Lu2Pd2In (P4/mbm): calculated and measured properties

Debye temperature
- measured: 190 K (polycrystal, calorimetric, low-temperature specific heat)
- calculated, r2SCAN: 226 K